Calculated properties

r2SCANh run on Ca₂SnO₄ [Pbam], phosphorus-on-oxygen substitution (PO) (4-fold site), 1 in 16 finished: calculated largest energy gap near the Fermi level = 1.419 eV, calculated E_LUMO − E_HOMO = 1.419 eV, total spin magnetic moment of the cell = 1 Bohr magnetons, max. atomic spin moment ms = 0.533 Bohr magnetons; vs observed: undoped Ca2SnO4 (Pbam): band gap 5.05 eV
SCAN0 run on ZrV₂O₇ [Pa3̄] finished: calculated largest energy gap near the Fermi level = 5.090 eV, calculated E_LUMO − E_HOMO = 5.090 eV; vs observed: optical gap 2.05 eV (ceramic, 298 K, UV-vis absorption)
HSE06 run on BeP₂ [C2/c], vanadium-on-phosphorus substitution (site 1 of 5), 1 in 16 finished: calculated largest energy gap near the Fermi level = 1.335 eV, calculated E_LUMO − E_HOMO = 1.335 eV, total spin magnetic moment of the cell = 4 Bohr magnetons, max. atomic spin moment ms = 2.727 Bohr magnetons
HSE06+D3(BJ) run on Ge₂SSe₃ [Cm], tellurium-on-selenium substitution (TeSe) (site 1 of 3), 1 in 18 finished: calculated largest energy gap near the Fermi level = 1.936 eV, calculated E_LUMO − E_HOMO = 1.936 eV
HSE06 run on AgAuS₂ [C2/m] finished: calculated largest energy gap near the Fermi level = 0.593 eV, calculated E_LUMO − E_HOMO = 0.593 eV
HSE06 run on AgZnPO₄ [I4̄], antimony-on-phosphorus substitution (SbP), 1 in 5 finished: calculated largest energy gap near the Fermi level = 3.083 eV, calculated E_LUMO − E_HOMO = 3.083 eV
LDA run on delafossite LaCuO₂ [R3̄m], vanadium-on-copper substitution, 1 in 8 (remark: doubtful) finished: calculated largest energy gap near the Fermi level = 0.589 eV
HSEsol run on ilmenite LiNbO₃, tantalum-on-niobium substitution (TaNb), 1 in 8 finished: calculated largest energy gap near the Fermi level = 5.618 eV, calculated E_LUMO − E_HOMO = 5.618 eV; vs observed: undoped LiNbO3 (ferroelectric, R3c): optical gap 3.78 eV (direct, optical absorption)
HSE06 run on Cd₃Zn₆Se₃AsTe₅ [Cm], middle pair finished: calculated largest energy gap near the Fermi level = 1.196 eV, calculated E_LUMO − E_HOMO = 0.000 eV
DD-RSH-CAM run on RaMnTeO₆ [P312] finished: calculated largest energy gap near the Fermi level = 4.959 eV, calculated E_LUMO − E_HOMO = 4.959 eV, max. atomic spin moment ms = 3.041 Bohr magnetons
evGW0@r2SCAN run on InGaAs2 [Pmm2], Al substituting for In (site 1 of 2), 1 in 6 finished: calculated largest energy gap near the Fermi level = 0.961 eV, calculated E_LUMO − E_HOMO = 0.961 eV; vs observed: Ga0.5In0.5As (alloy): band gap 0.8 eV (polycrystal, 100 K, direct, n = 5e16 to 2.5e18 cm-3, photoconductivity)
r2SCAN run on CsRbCd₂P₂ [P3̄m1] finished: calculated largest energy gap near the Fermi level = 0.655 eV, calculated E_LUMO − E_HOMO = 0.655 eV
PBEsol run on AgZn₂AlO₄ [I4̄2m], lead-on-aluminum substitution (PbAl), 1 in 4 (remark: doubtful) finished: calculated largest energy gap near the Fermi level = 0.587 eV
r2SCAN+rVV10 run on Mg₄Zn₄S₅Se₃ [P3m1], copper-on-zinc substitution (CuZn) (site 4 of 4), 1 in 12 (remark: doubtful: the moment doesn't fit the electron count, so bands are partly filled on this k-mesh) finished: calculated largest energy gap near the Fermi level = 1.678 eV, calculated E_LUMO − E_HOMO = 0.000 eV
r2SCAN run on BaScCuS₃ [Cmcm] finished: calculated largest energy gap near the Fermi level = 1.074 eV, calculated E_LUMO − E_HOMO = 1.074 eV; vs observed: band gap 2.06 eV (powder, diffuse reflection spectroscopy)
AM05+U run on majindeite (Mg₂Mo₃O₈), tin-on-molybdenum substitution (SnMo), 1 in 6 (remark: doubtful: a label or description may not fit the structure that was computed) finished: calculated largest energy gap near the Fermi level = 0.696 eV, calculated E_LUMO − E_HOMO = 0.696 eV